Calculated properties

PET-OMat-S (machine-learned potential) gives MnGeCl4 [C2/m] (remark: doubtful: it includes the strain energy of another functional's geometry) an E_f of -1.11 eV/atom.
r2SCAN meta-GGA predicts that Ba2SiTe4 [Ama2] has a conduction-band effective mass of 0.41 m_e.
rMS-RPBEl predicts that In2Ga4SeS5 [Cm] (remark: doubtful: it includes the strain energy of another functional's geometry) has an E_f of -0.50 eV/atom.
r²SCAN+D3(BJ) gives neutral interstitial Sb (Sb_i) in Ga5Al2As6Sb [R3m] (42-atom cell) (remark: doubtful: the moment doesn't fit the electron count, so bands are partly filled on this k-mesh) a calculated electronic gap between occupied and empty levels of 0.000 eV.
r²SCAN+SOC gives SnCo3Ge2 (tin cobalt germanide) [P6/mmm] a mean density of states in a window of roughly ±0.4 eV centred on EF of 0.444 states/eV per atom.
DFT (PBEsol) gives In2Al2PAs3 [P-4m2] a calculated band gap Eg of 0.83 eV.
DFT-LDA gives the neutral S vacancy (VS) (next to 1 Ni) in a sheet of NiTa2S6 (nickel tantalum sulfide) (27-atom cell, from the pure elements) (remark: doubtful: it includes the strain energy of another functional's geometry) a defect formation enthalpy ΔHf of 2.69 eV.
r²SCAN+rVV10 predicts that IrPTe [Pbca] has an E_f of -0.56 eV/atom.
DFT (PBEsol) predicts that a thin (111)-oriented layer of V-Ru compound VRu3 (about 9 Å thick, with Zn for the outermost Ru) has a mean density of states in a window of roughly ±0.2 eV centred on EF of 0.677 states/eV per atom.
r2SCAN meta-GGA predicts that the (010) surface of CrRh2 [Cmcm] (13.7 Å film) has a calculated band gap Eg of 0.00 eV.
r2SCAN meta-GGA gives Cd4HgSTe4 [R3m] a mh* (harmonic average over directions) of 0.140 m_e.
DFT (PBEsol) gives the InAlPAs (100) surface [Pmn21] (4.1 Å film) an ionisation energy of 5.57 eV.
DFT (PBEsol) predicts that MgZr3Ru2 [P4/mmm] has an average volume per atom of 18.2 Å³/atom.
As measured, PbSbO2I (alloy, I4/mmm) has a band gap of 2.48 eV (UV/Vis diffuse reflectance). PBE0 gives PbSbO2I [Cmcm] a calculated band gap Eg of 3.20 eV.
HISS gives the Ba2La4As3N2 (101) surface [I4/mmm] (9.5 Å film) a mean density of states in a window of roughly ±0.2 eV centred on EF of 0.454 states/eV per atom.
MS1 predicts that the (010) surface plane of SrScCuTe3 (strontium scandium copper telluride) [P21/m] (4.2 Å film) has an electron affinity (EA) of 3.17 eV.
PET-OMat-S (machine-learned potential) predicts that TaNbPt4 [Cmmm] has an alloy formation enthalpy from the I4/mmm parent compounds TaPt2 and NbPt2 of -1.450 meV per atom.
HSE06 hybrid DFT predicts that a Li substitutional on Ni (LiNi) in CuAl2-type Ta2Ni (1 in 8) has a mean density of states in a window of roughly ±0.4 eV centred on EF of 0.704 states/eV per atom.
PBEsol+D3 gives the (110) surface plane of MgHgS2 (magnesium mercury sulfide) [Pmc21] (10.6 Å film) an electron affinity (EA) of 4.51 eV.
HSE06 hybrid DFT gives the Ag5Se2S (100) surface [Imm2] (10.9 Å film) (remark: doubtful: the cells may differ in a second way, such as a distortion that only some of them made, so their differences needn't come from the stated change) a work function of 5.66 eV.
DFT (PBEsol) gives the Pd-Zn compound PdZn7 [Fm-3m] a mean density of states in a window of roughly ±0.4 eV centred on EF of 0.256 states/eV per atom.
SCAN+rVV10 predicts that the (001) surface of Rb2TiBr4I2 [C2/m] (12.4 Å film) has a calculated direct band gap of 1.577 eV.
rev-vdW-DF2 predicts that rock-salt TiC [Fm-3m] has a mean density of states in a window of roughly ±0.4 eV centred on EF of 0.163 states/eV per atom.
PBEsol+U gives an Au substitutional on In (AuIn) in delafossite CuInO2 (1 in 7) a net spin magnetic moment per cell of 2 μB and a highest spin moment of any atom of 0.713 μB.
r2SCAN meta-GGA gives the (100) surface of matlockite-type BaFCl [P4/nmm] (6.5 Å film) an ionisation energy of 6.05 eV.
HSE06 hybrid DFT gives In4Ga2AlAs7 (indium gallium aluminum arsenide) [Cm] a calculated max. energy gap near EF of 0.546 eV and a calculated electronic gap between occupied and empty levels of 0.546 eV.
r2SCAN meta-GGA gives the (110) surface plane of Ti-Pd-Ni-Al compound TiPdNiAl [F-43m] (8.5 Å film) a surface energy per unit area of 1.73 J/m².
DFT-LDA gives a neutral Te antisite on the Se site (TeSe) in a sheet of Sb2SeTe2 (20-atom cell) a calculated max. energy gap near EF of 0.602 eV and a calculated electronic gap between occupied and empty levels of 0.602 eV.
r2SCAN meta-GGA gives a Pb substitutional on Bi (PbBi) in LiGeBiTe3 [P3m1] (1 in 4) a substitution energy of -0.01 eV.
r2SCAN meta-GGA gives CdSnSiO5 [C2/c] a cell parameter a of 6.763 Å, a b-axis lattice constant of 8.711 Å and a c of 7.271 Å.
r2SCAN meta-GGA predicts that the (101) surface plane of Zr-Ta-Rh compound Zr2Ta2Rh [I4/mmm] (9.7 Å film) has a ⟨dNN⟩ of 2.698 Å, a film thickness (nucleus to nucleus) of 8.778 Å and a minimum interatomic distance of 2.579 Å.
DFT (PBEsol) predicts that Ba2AuP (barium gold phosphide) [I4/mmm] has a bulk modulus of 44 GPa.